Calculated properties

[HSE06 hybrid DFT] Sr2AlAsO6 (Fm-3m): calculated Eg (direct) = 3.293 eV
[SCAN0] ordered Mg₀.₂₅Cd₀.₇₅S₀.₇₅Se₀.₂₅ (#156): calculated Eg (direct) = 2.900 eV
[DD-RSH-CAM] Cs₂I₄Se (#139): calculated Eg (direct) = 3.638 eV
[HSE06 hybrid DFT] potassium lithium platinum oxide K₂Li₂PtO₄ (#12), uniaxial ε_[001] = +1%, ε⊥ = 0: calculated Eg (direct) = 3.309 eV, energy difference ΔE with respect to the unstrained lattice = 0.469 meV/atom, uniaxial stress σ (positive in tension) = 1.228 GPa
[DD-r²SCANH] Cs3TaS2Se2 (Fmm2), +1% biaxial strain in the (001) plane: calculated Eg (direct) = 4.587 eV
[HSE06 hybrid DFT] strontium calcium phosphide SrCa₂P₂ (#164): calculated Eg (direct) = 2.748 eV
[HSE06+D3(BJ)] SrBi2O4 (R-3m): calculated Eg (direct) = 3.655 eV
[QSGW] SiC (silicon carbide) (#156), +1.5% (11-20) biaxial strain: calculated Eg (direct) = 4.154 eV [experimental value: unstrained SiC (3C, F-43m): smallest direct gap 6.0 eV (298 K)]
[HSE06 hybrid DFT] potassium iridium telluride KIrTe₂ (#194): calculated Eg (direct) = 1.552 eV, harmonic mean of the directional hole effective masses = 0.628 m_0
[HSE06 hybrid DFT] ordered PbSe₀.₅Te₀.₅ (#129): calculated Eg (direct) = 0.826 eV [experimental value: PbSe0.5Te0.5 (alloy, Fm-3m): band gap 0.3 eV (300 K, optical gap)]
[rVV10] BeSeSnTe (#186): calculated Eg (direct) = 1.462 eV
[evGW0@r²SCAN] ordered Cd₀.₂₅Hg₀.₂₅Zn₀.₅Se (#111), constrained to the CdHgZn₂S₄ lattice: calculated Eg (direct) = 1.720 eV
[DD-r²SCANH] SnS2 (Ibam): calculated Eg (direct) = 3.748 eV [experimental value: SnS2 (P-3m1): smallest direct gap 2.88 eV (optical measurement)]
[HSE06 hybrid DFT] zinc lead selenide ZnPb₅Se₆ (#12): calculated Eg (direct) = 1.384 eV
[HSE06 hybrid DFT] zinc silicate-III, -0.5% (010) biaxial strain: calculated Eg (direct) = 4.713 eV [experimental value: unstrained Zn2SiO4 (willemite, R-3): band gap 5.4 eV]
[mBJ] Sc2YAl2N5 (R3m): calculated Eg (direct) = 1.943 eV
[DD-r²SCANH] Pt2SeS (Fmmm): calculated Eg (direct) = 1.021 eV
[DSH] BeCd₃S₂Se₂ (#160): calculated Eg (direct) = 2.450 eV
[r²SCAN+SOC] Ga₂S₂Se (#9): calculated Eg (direct) = 2.214 eV
[HSE06 hybrid DFT] yttrium scandium indium nitride YScInN₃ (#44), -0.5% (001) biaxial strain: calculated Eg (direct) = 2.696 eV
[DFT (PBEsol)] B₆N₅P (#25) (remark: doubtful: the gap is so narrow that the bands may be crossed or inverted): calculated Eg (direct) = 0.050 eV
[HISS] NaInSe2 (P-3m1), -3% biaxial strain in the (0001) plane, other dimensions held: calculated Eg (direct) = 2.690 eV
[HSE12s] Cs₄H₄SSe₂Te (#8): calculated Eg (direct) = 3.569 eV
[r²SCAN+D3(BJ)] copper aluminum iodide CuAlI₄ (#82): calculated Eg (direct) = 3.012 eV